First-principles data

open-framework Si (Si24), +1.12% shear strain between [010] and [100] | N12 | energy relative to the unstrained structure 0.403 meV per atom | τ_shear 0.559 GPa
thortveitite-type Mn2P2O7 | DFT-r2SCAN | average of the 6 shortest interatomic distances from the Mn site 2.195 Å
CdSnZn2Te4 in I-4 | TASK | average electron effective mass 0.24 m₀
Al5B2P5As2 in Imm2 | MACE-MPA-0 (machine-learned potential) | formation energy per atom -0.3 eV/atom
Al3Cu4 in I4/mmm, -0.5% uniaxial strain along [001] | DFT-PBEsol | mean density of states in a window of roughly ±0.2 eV centred on EF 0.192 states/eV per atom | energy relative to the unstrained structure 0.145 meV per atom
MgPd2Ag in F-43m | optB88-vdW | mean density of states in a window of roughly ±0.2 eV centred on EF 0.327 states/eV per atom | average band velocity magnitude at EF 7.988 10⁵ m/s | ΔE (vs. P4/mmm phase) 77.68 meV per atom
Ti3MoAl2 in P4/mmm | r2SCAN-L | cell volume per atom 16 Å³ per atom
HfNb4CN4 in R3m | MACE-MPA-0 (machine-learned potential) (remark: without LO-TO splitting) | maximum zone-center phonon frequency (no LO-TO splitting) 521 cm⁻¹
Mn2Fe5Co in P3m1 | MEAM (force field) | compression modulus 170 GPa
CdPb5S2Se4 in P1 | DFT-PBEsol | cell volume per atom 27 Å³ per atom
Sc4PdAg3 in P4/mmm | DFT-HSE06 | calculated band-gap energy 0.0 eV
C17H15NO4 in P1 | rVV10 (remark: doubtful) | direction-averaged hole mass mh (harmonic mean) 5.872 m₀
Co2Pt5Ir3Si5 in R3m, on the lattice of Co2Pt5Ni3Si5 | DFT-r2SCAN | average nearest-neighbor distance ⟨dNN⟩ 2.332 Å | average of the 8 shortest interatomic distances from the Ir site 2.498 Å
V3Te2Se4 in Cm, -2% uniaxial strain along [010] | rev-vdW-DF2 | cell volume per atom 21 Å³ per atom
Sn3S2Se4 in P3m1 | r2SCAN+D3(BJ) | direction-averaged hole mass mh (harmonic mean) 0.607 m₀
InSb in Pmna, +1.5% uniaxial strain along [001] | PET-MAD-S 1.6 (machine-learned potential) | cell volume per atom 28 Å³ per atom; vs experimental value: unstrained InSb (F-43m): volume = 33.98 Å³/atom (diffraction)
Ti3Pt2NiSi3 in Imm2 | TASK | calculated band-gap energy 1.1 eV
UCo4Pb in F-43m | DFT-PBEsol | mean density of states in a window of roughly ±0.2 eV centred on EF 1.169 states/eV per atom
MgNi2Te3 in P6322 | PET-OMat-S (machine-learned potential) | cell volume per atom 21 Å³ per atom
TaNbPd4 in Cmmm, +1% biaxial strain in the (001) plane | DFT-r2SCAN | mean density of states in a window of roughly ±0.2 eV centred on EF 0.537 states/eV per atom | energy relative to the unstrained structure 4.108 meV per atom | average of the two in-plane principal stresses (tension taken as positive) 3.987 GPa
C3H9ClSi in P21/m, +3% biaxial strain in the (100) plane | HSE12s | calculated band-gap energy 7.2 eV
TiVGe2Si2 in F222 | DFT-PBEsol | cell volume per atom 14 Å³ per atom
Nb2AlW12 in I4/m, +1.5% shear strain between [110] and [001] | DFT-HSE06 | calculated band-gap energy 0.0 eV
W3Au in Pm-3n, -1.6% uniaxial strain along [111] | DFT-HSE06 | cell volume per atom 16 Å³ per atom